compound	symmetry	case	theory	remark	result	measured
NiAs-type AlAs	P63/mmc	Cr substituting for Al, 1 in 18	LDA	-	DOS near E_F (about ±0.4 eV) 0.234 states/eV per atom; electron spin polarization in an energy window around E_F 10.95 %; total magnetic moment per cell 2.752 μ_B; highest spin moment of any atom 2.758 μ_B	-
TaNb4Si3	I4/mcm, #140	(101)-oriented surface, 9.0 Å thick layer	PBEsol	-	surface energy 2.45 J/m2	-
pyrite-type magnesium peroxide	-	substitutional Rh on the Mg site (Rh_Mg), 1 out of 8	HSE06	-	theoretical width of the largest electronic gap close to E_F 1.839 eV; total magnetic moment per cell 1 μ_B; highest spin moment of any atom 0.616 μ_B	MgO2 (Pa-3): optical gap = 4.41 eV (nanostructure, UV-Vis absorption)
In5AlN4As2	P3m1, #156	substitutional Pb on the In site (Pb_In) (site 1 of 5), 1 out of 15	PET-MAD-S 1.6 (machine-learned potential)	-	substitution energy 1.15 eV	-
AgZnAsO4	I-4, #82	(100)-oriented surface, 7.5 Å thick layer	r2SCAN+rVV10	-	E_vac − E_VBM 6.83 eV	-
chalcopyrite copper aluminum diselenide	-	substitutional Ni on the Al site (Ni_Al), 1 out of 10	PBEsol	doubtful: the moment doesn't fit the electron count, so bands are partly filled on this k-mesh	total magnetic moment per cell 2.337 μ_B; highest spin moment of any atom 1.011 μ_B	-
Nb5PdSe8	Pm, #6	intermediate pair	PBEsol	-	DOS near E_F (about ±0.4 eV) 0.421 states/eV per atom; E_int of the pair (< 0 for attraction) 0.133 eV	-
La2Au3ZnGa4	P-4m2, #115	-	HISS	-	DOS near E_F (about ±0.4 eV) 0.359 states/eV per atom	-
Hf3Fe2In	P4/mmm, #123	(101)-oriented surface, 11.7 Å thick layer	optB86b-vdW	-	DOS near E_F (about ±0.2 eV) 0.890 states/eV per atom	-
laitakarite (Bi4Se3)	R-3m, #166	substitutional Lu on the Bi site (Lu_Bi) (3-fold site), 1 out of 16	rVV10	-	substitution energy -0.59 eV	-
Ti3Cu2Ga	P4/mmm, #123	(110)-oriented surface, 7.9 Å thick layer	HSE06	-	theoretical band gap 0.00 eV	-
In3Ga2P4Sb	P1	neutral Ga-on-In antisite (site 1 of 3), 40-atom cell	r²SCAN	-	average nearest-neighbor outward relaxation at the defect site -0.147 Å; greatest distance moved by any host atom 0.156 Å	-
MgAlScCd	I4/mmm, #139	-	r²SCAN	-	DOS near E_F (about ±0.4 eV) 0.406 states/eV per atom	-
Ir4Co6NiPtAl4	Fmmm	-	HSE06	doubtful: it includes the strain energy of another functional's geometry	mixing energy relative to Ir2Co3NiAl2 and Ir2Co3PtAl2 in the Pmmm structure 4.834 meV atom⁻¹	-
6H-BaFeO3	-	substitutional B on the O site (B_O) (site 1 of 2), 1 out of 18	HSE06	doubtful: the cell isn't fully relaxed	DOS near E_F (about ±0.4 eV) 0.000 states/eV per atom; total magnetic moment per cell 23 μ_B; highest spin moment of any atom 4.105 μ_B	-
Zr2Ti2Cr3N7	R3m, #160	substitutional C on the N site (C_N) (site 1 of 7), 4.76% C-doped	r²SCAN	-	unit-cell edge length a 3.069 Å; lattice constant c 51.61 Å; average nearest-neighbor distance at the 6-coordinate dopant site 2.151 Å; change in cell volume per atom 0.323 %	-